DFT results

Calculations on Ba2 O6 Ti1 Zr1 (P4/mmm) (biaxially strained by -3% in the (110) plane) with DFT-PBE yield an effective mass of electrons of 0.63 m0.
With DFT-PBE, we obtain for Lu2 Mg1 O4 (I4/mmm) a theoretical minimum direct band gap of 3.373 eV.
Calculations on Hf1 Li8 O6 (R-3) (biaxially strained by +1% in the (0001) plane) with HSE06@PBE yield a theoretical minimum direct band gap of 7.050 eV.
Calculations on Se1 Sn1 (Cmcm) (-0.5% uniaxial strain parallel to [100]) with vdW-DF-C09 yield an average volume per atom of 26.5 Å3/atom. In the lab, unstrained Se1 Sn1 (Fm-3m) shows a volume of 27.27 Å³/atom (diffraction).
With PET-OMat-S (machine-learned potential), we obtain for Al3 Co3 Nb1 Ti1 (P-4m2) an arithmetic mean of the Voigt and Reuss shear moduli of 55.63 GPa, a Young's modulus (Voigt–Reuss–Hill average) of 148.2 GPa, a c11 of 185.3 GPa, a c12 of 143.0 GPa, a c13 of 115.8 GPa and a c33 of 201.4 GPa.
Calculations on In1 O3 Ti1 (Pm-3m) (in the unit cell of LaTiO3) with DFT-PBEsol yield a density of states within about 0.2 eV of the Fermi energy of 0.268 states/eV per atom.
Calculations on Co1 Mn1 Ni3 Pd3 (P4mm) (+1% uniaxial strain parallel to [001]) with DFT-PBE yield an average volume per atom of 13.0 Å3/atom.
With optB88-vdW, we obtain for Al1 Ir4 Mn3 (Im-3m) a magnetization M of 1.49 μ_B/atom.
Calculations on Mn3 Pt2 W3 (P-6m2) (biaxially strained by +3% in the (11-20) plane) with PET-OMat-S (machine-learned potential) yield an average volume per atom of 14.7 Å3/atom.
Calculations on L10 PdZn (P4/mmm) (-0.8% uniaxial strain parallel to [001]) with DFT-PBE (remark: without LO-TO splitting) yield a highest phonon wavenumber at q = 0 (without LO–TO splitting) of 176 cm^-1.
Calculations on Co1 Ge1 Ni1 Si1 (Pmm2) (under biaxial strain of -3% in the (100) plane, other dimensions fixed) with LAK yield an average Fermi velocity of 3.243 10⁵ m/s.
Calculations on CaF2-type NiSi2 with GFN1-xTB (tight binding) yield an average volume per atom of 15.0 Å3/atom. In the lab, it shows a volume of 13.17 Å³/atom (diffraction).